First-principles data

Calculations on Ag6Al (space group C2/m) with DFT-PBEsol yield a volume of 16.4 Å³/atom. Experiment gives Li3P (P63/mmc) a volume of 14.63 Å³/atom (167 K, diffraction). With DFT (LDA), we obtain for Li$_{3}$P (space group Pm-3n) a volume of 12.8 Å³/atom. Calculations on Zr4N2SbS (space group P-6m2) with r2SCAN-L yield a volume of 16.3 Å³/atom. Calculations on SrCuBiS$_{3}$ (space group Cmcm) with DFT-r2SCAN yield a volume of 22.7 Å³/atom. Calculations on PbLiCsF₆ (space group P312, No. 149) with r2SCAN+rVV10 yield a volume of 18.6 Å³/atom. With DFT-HSE06, we obtain for ordered Ba₀.₅Sr₀.₅HfO₃ (space group R3, rhombohedral) a volume of 15.5 Å³/atom. With PET-OMAD-S+D3(BJ) (machine-learned potential), we obtain for Be$_{2}$SSe (space group I-42d) (-0.8% uniaxial deformation along [100]) a volume of 15.0 Å³/atom. Calculations on Ca$_{2}$Mg$_{4}$SSe$_{5}$ (space group P-1) with DFT-r2SCAN yield a volume of 21.9 Å³/atom.